## KN3 (potassium azide) (space group R-3m)
LDA results
cell volume per atom: 18.7 A^3/atom
measured: KN3 (I4/mcm): volume = 16.62 Å³/atom (diffraction)

## ZrNiZnAl (space group P-6m2)
r²SCAN results
cell volume per atom: 15.4 A^3/atom

## Ti3N (space group R-3c)
GGA-PBEsol results
lowest zone-center optical phonon frequency (negative if imaginary): 154.7 cm-1
basal-plane ρ_e-ph at 300 K: 91.26 μΩ·cm
phonon contribution to the c-axis resistivity at 300 K: 46.87 μΩ·cm
electron-phonon mass enhancement parameter λ: 0.485
electron mean free path λ (300 K): 2.204 nm

## V3Mo3Sb2 (space group R32)
r²SCAN results
enthalpy of formation: -0.16 eV/atom

## Zr4GaGeC2 (space group P-6m2), on the lattice of Zr4GaSnC2
GGA-PBEsol results
room-temperature resistivity: 40.5 μΩ·cm

## ZrSe2Cl2 (space group P-1)
HISS+SOC results
calculated lowest direct bandgap: 2.488 eV

## LiCu2VS3Se (space group Cm)
HLE16 results
remark: doubtful
average electronic part of the relative permittivity: 4.429
direction-averaged n(0): 2.105

## LuScN2 (space group Cmmm)
SCAN results
remark: doubtful: it includes the strain energy of another functional's geometry
enthalpy of formation: -2.14 eV/atom